Computed values

MN12-SX run on MgMoS4 (space group P2/c) finished: calculated band gap = 0.00 eV
DFT (PBEsol) run on Cs2Hg2Te3 (space group C2/m) finished: calculated band gap = 0.17 eV
DFT (PBEsol) run on Nb3Os (space group No. 123) finished: calculated band gap = 0.00 eV; vs lab value: Nb3Os (A15, Pm-3n): band gap = 0 eV (a metal, no gap)
DFT (LDA) run on YSc2GaN4 (space group No. 8) finished: calculated band gap = 0.56 eV
DFT (PBEsol) run on Sr2TiNbO6 (space group No. 87) finished: calculated band gap = 0.00 eV
DFT (PBEsol) run on Hg5BeS3Se3 (space group No. 156) finished: calculated band gap = 0.00 eV
Hartree-Fock run on Cu4Cd2HfSnS8 (space group Amm2), +1.6% uniaxial strain along [100] finished: calculated band gap = 8.58 eV
hybrid DFT (HSE06) run on MgLi2TiS4 (space group I-42m) finished: calculated band gap = 3.15 eV
r2SCAN+rVV10 run on SnTe2 (space group No. 186), ε_[0001] = -3%, uniaxial finished: calculated band gap = 0.00 eV
hybrid DFT (HSE06) run on In5AlP5As (space group P3m1), on the lattice of In5AlP5Sb finished: calculated band gap = 1.03 eV
HSE06+D3 run on Sb2Se2Te (space group R-3m), -1% uniaxial strain along [0001] finished: calculated band gap = 0.75 eV
hybrid DFT (HSE06) run on La2Ni4Sb2CN (space group No. 12), ε_[010] = -0.75%, uniaxial finished: calculated band gap = 0.00 eV
DD-r2SCANH run on C3I3P3 (space group No. 167), under an applied pressure of 3 GPa finished: calculated band gap = 2.00 eV
r2SCAN+D3(BJ) run on C5H14ClN3 (space group No. 14), under an applied pressure of 6 GPa finished: calculated band gap = 4.71 eV
DFT (r2SCAN) run on ordered In0.75Ga0.25As (space group No. 166) finished: calculated band gap = 0.00 eV; vs lab value: In0.75Ga0.25As (alloy, F-43m): band gap = 0.57 eV (12 K, band-to-band photoluminescence peak)
hybrid DFT (HSE06) run on Ca2MgPd4Al3 (space group No. 115) finished: calculated band gap = 0.00 eV
evGW0@r2SCAN run on C10H6S2 (space group P-1), at 1 GPa finished: calculated band gap = 4.46 eV
DFT (LDA) run on HfSi2O6 (space group No. 21), under an applied pressure of 20 GPa finished: calculated band gap = 1.98 eV
DFT (r2SCAN) run on YNi4Ga2Al (space group No. 166) finished: calculated band gap = 0.00 eV
hybrid DFT (HSE06) run on PbWSSe3 (space group No. 6) finished: calculated band gap = 0.00 eV
DFT (LDA) run on Nb2WSi3C6 (space group No. 156), ε_[1-100] = +2%, uniaxial finished: calculated band gap = 0.00 eV
DFT (PBEsol) run on HgCoS2 (space group P63/mmc), on the lattice of AuCoS2 finished: calculated band gap = 0.00 eV
SCAN+rVV10 run on Ga4BP5 (space group No. 119) finished: calculated band gap = 0.86 eV
PBEsol+DMFT run on Nb2GaC (space group No. 166), in the V2GaC lattice finished: calculated band gap = 0.00 eV
hybrid DFT (HSE06) run on Li2GeO3 (space group No. 9) finished: calculated band gap = 5.37 eV; vs lab value: Li2GeO3 (Cmc21): optical gap = 6.0 eV
hybrid DFT (HSE06) run on NaFeAlH6 (space group No. 149), under biaxial strain of +0.75% in the (0001) plane finished: calculated band gap = 3.50 eV
hybrid DFT (HSE06) run on ScNbN2 (space group P-3m1) finished: calculated band gap = 0.00 eV
hybrid DFT (HSE06) run on ordered Sc0.25Ga0.75N (space group No. 215) finished: calculated band gap = 3.65 eV
HSE12s run on NbCu2Al (space group No. 123) finished: calculated band gap = 0.00 eV
r2SCAN0 run on ordered Ba0.5Ca0.5AgAs (space group No. 164), ε_[11-20] = +1.5%, uniaxial finished: calculated band gap = 1.35 eV
v2-sregTM run on ordered K1.5Na0.5AuSb (space group No. 6) finished: calculated band gap = 0.82 eV
PBEsol+D3 run on BaBiF6 (space group R-3m), at 8 GPa finished: calculated band gap = 0.00 eV